| crystal | symmetry | system | theory | remark | calculated energy gap [eV] | expt. |
|---|---|---|---|---|---|---|
| orthorhombic Zn2CuGaSe4 | Amm2 | - | HSE06 hybrid DFT | - | 0.18 | - |
| C3H6N6O5 | P21/c | at 1.5 GPa | optB88-vdW | - | 1.98 | - |
| monoclinic Cu2HgSnSSe3 | Cm | uniaxial [001] strain of -1.5%, laterally clamped | HSE06 hybrid DFT | - | 0.48 | - |
| monoclinic Hf4Co3Au | Pm | in the unit cell of Hf4Pt3Au | HISS | - | 0.00 | - |
| monoclinic C10H12N2 | P21/c | 1 GPa | PBEsol+D3(BJ) | - | 3.91 | - |
| rhombohedral Ga3In4As4Sb3 | R3m | (0001)-plane biaxial strain: -2% | HSE06 hybrid DFT | - | 0.50 | - |
| AuAlF5 | P4/n | - | r2SCAN+D3(BJ) | doubtful: a missing or small moment may come from starting with too little spin, or none | 0.00 | - |
| rhombohedral Si5CSn4 | R3m | 1.5 GPa | HSE06 hybrid DFT | - | 0.00 | - |
| tetragonal K2SrCdSb2 | P-4m2 | - | DD-PBE0 | - | 1.24 | - |
| trigonal Ca3Al3Ge2NbO14 | P321 | in the unit cell of Ca3Al3Si2NbO14 | DD-RSH-CAM | - | 7.42 | - |
| foordite (SnNb2O6) | - | - | DFT (PBEsol) | - | 1.71 | optical gap = 2.33 eV (roughly, with about 2.45 eV in most powders from a flux, at an unstated temperature, by diffuse reflectance) |
| monoclinic Ru7Si2O12 | C2/c | in the unit cell of Fe7Si2O12 | HSE06 hybrid DFT | - | 0.00 | - |
| orthorhombic MgTi3Ir2NiIn2 | Amm2 | - | HSE06 hybrid DFT | - | 0.00 | - |
| triclinic CH8N4O4Te | P-1 | - | HSE06+D3(BJ) | - | 4.47 | - |
| tetragonal CuIn5 | P4/mmm | (100)-plane biaxial strain: -4.5% | HSE06 hybrid DFT | - | 0.00 | - |
| triclinic C4H5N3Se | P-1 | - | vdW-DF | - | 3.39 | - |
| tetragonal Co2FeB2 | P4/mbm | in the unit cell of W2FeB2 | DFT (PBEsol) | - | 0.00 | - |
| tetragonal VTa8 | I4/mmm | - | DFT (PBEsol) | - | 0.00 | - |
| C10H5ClO3 | P-1 | at 2 GPa | r2SCAN+D3(BJ) | - | 2.46 | - |
| tetragonal Tl2NiCl5 | I4mm | - | r2SCAN meta-GGA | - | 0.78 | - |
| rhombohedral SrCa3MgIn3 | R3m | ordered, space group R3m, 25% unlike pairs | HSE03 | - | 0.00 | - |
| rhombohedral TiNBr | R-3m | (0001)-plane biaxial strain: +1.5% | HSE06+D3(BJ) | - | 1.51 | - |
| CsNa2P | R-3m | on the lattice of CsNa2As | HSE06 hybrid DFT | - | 0.79 | - |
| monoclinic Ba2Ru3O8 | C2/m | - | HSE06 hybrid DFT | - | 0.00 | - |
| chalcopyrite CdSiAs2 | - | 1 GPa | r2SCAN meta-GGA | - | 1.18 | CdSiAs2 (chalcopyrite, I-42d) at ambient pressure: band gap = 1.55 eV (at Γ) |
| trigonal TeAsBr | P3m1 | - | DD-r2SCANH | - | 1.46 | - |
| tetragonal Ni2AuIn | P4/mmm | - | HSE06 hybrid DFT | - | 0.00 | - |
| rhombohedral Al4Ti3O12 | R-3 | - | HSE06 hybrid DFT | - | 4.27 | - |
| rock-salt PbTe | Fm-3m | [110]–[001] shear strain: +3.6% | DFT (PBEsol) | - | 0.40 | unstrained PbTe (rock salt, Fm-3m): band gap = 0.19 eV (4 K, earlier experiment) |
| monoclinic Ti4CoNi3 | Cm | - | r2SCAN meta-GGA | - | 0.00 | - |
| C3BrN | P21/m | at 3 GPa | HSE06+D3 | - | 4.31 | - |
| orthorhombic LuGa2Al4P7 | Imm2 | - | MN15 | - | 3.15 | - |